Pt2GeSi in P21/m by WC -> density of states within about 0.2 eV of the Fermi level 0.261 states/eV per atom
chalcopyrite CuGaSe<sub>2</sub>, +0.5% biaxial strain in the (001) plane by MACE-MPA-0+D3(BJ) (machine-learned potential) -> volume 21.8 Å³ per atom; vs measured: unstrained CuGaSe2 (I-42d): volume 21.76 Å³/atom (293 K, diffraction)
YIr5 in P6/mmm by DFT-PBEsol -> lowest optical phonon at the zone centre (negative if imaginary) -50.47 cm⁻¹
Si<sub>3</sub>C<sub>5</sub>, 2D sheet, +0.8% biaxial strain in its plane by HSE06@PBE (remark: doubtful) -> electron affinity 3.75 eV